{"compound": "ZrW3O8", "space_group": "Pm-3m", "method": "r2SCAN+U", "average volume per atom [Å3/atom]": 10.4}
{"compound": "MgSnGe2Se4", "space_group": "P-4m2", "method": "r2SCAN+rVV10", "average volume per atom [Å3/atom]": 23.2}
{"compound": "Zn2AuGaTe4", "space_group": "I-42m", "method": "r2SCAN+rVV10", "average volume per atom [Å3/atom]": 28.8}
{"compound": "Be3As2", "space_group": "P-4m2", "method": "r²SCAN", "average volume per atom [Å3/atom]": 14.7}
{"compound": "Pb2GeTa4O13", "space_group": "#4", "method": "r²SCAN", "average volume per atom [Å3/atom]": 14.8}
{"compound": "Ti2NbMo3Ga2", "space_group": "#5", "method": "r²SCAN", "average volume per atom [Å3/atom]": 15.7}
{"compound": "Cs4Pd", "space_group": "#124", "method": "r2SCAN+rVV10", "average volume per atom [Å3/atom]": 72.7}
{"compound": "Rb2Si4O9", "space_group": "#2", "method": "r²SCAN", "average volume per atom [Å3/atom]": 16.8}
{"compound": "Ta2C (tantalum hemicarbide)", "space_group": "#166", "method": "r2SCAN+D4", "average volume per atom [Å3/atom]": 13.9, "experiment": "Ta2C (P-3m1): volume = 13.77 Å³/atom (293 K, diffraction)"}
{"compound": "PbTe (lead telluride)", "space_group": "#194", "method": "r2SCAN+rVV10", "average volume per atom [Å3/atom]": 34.5, "experiment": "PbTe (Fm-3m): volume = 33.60 Å³/atom (diffraction)"}
{"compound": "LiSr4CeCd4As7", "space_group": "#160", "system": "NM calculation", "method": "r²SCAN", "average volume per atom [Å3/atom]": 26.2}
{"compound": "PtGeTe", "space_group": "#29", "method": "r2SCAN+rVV10", "average volume per atom [Å3/atom]": 20.7}
{"compound": "Ca2NiO4", "space_group": "Pbam", "method": "r²SCAN", "average volume per atom [Å3/atom]": 11.6}
{"compound": "Pd2AgHg", "space_group": "#47", "method": "r²SCAN", "average volume per atom [Å3/atom]": 16.8}
{"compound": "HfGeBr4Cl2", "space_group": "P1", "method": "r²SCAN", "average volume per atom [Å3/atom]": 31.9}
{"compound": "HfTa4As5", "space_group": "#109", "method": "r2SCAN+rVV10", "average volume per atom [Å3/atom]": 17.6}
{"compound": "TaPo2Te3", "space_group": "Cmcm", "method": "vdW-DF-cx", "average volume per atom [Å3/atom]": 30.7}
{"compound": "FeCoP2", "space_group": "#14", "method": "r²SCAN", "average volume per atom [Å3/atom]": 11.2}
{"compound": "LiSnB6", "space_group": "#64", "method": "r2SCAN+rVV10", "average volume per atom [Å3/atom]": 10.1}
{"compound": "MgSc2O4", "space_group": "#74", "method": "r²SCAN", "average volume per atom [Å3/atom]": 11.8}
{"compound": "CrB4O6N", "space_group": "#216", "method": "r2SCANh", "average volume per atom [Å3/atom]": 7.8}
{"compound": "Cs2KSbF6", "space_group": "#87", "method": "rev-vdW-DF2", "average volume per atom [Å3/atom]": 21.4}
{"compound": "LaAlO3", "space_group": "Imma", "method": "r²SCAN", "average volume per atom [Å3/atom]": 10.9, "experiment": "LaAlO3 (Pm-3m): volume = 11.08 Å³/atom (diffraction)"}
{"compound": "SiO2 (silica)", "space_group": "#12", "method": "r²SCAN", "average volume per atom [Å3/atom]": 18.9, "experiment": "volume = 20.42 Å³/atom (diffraction)"}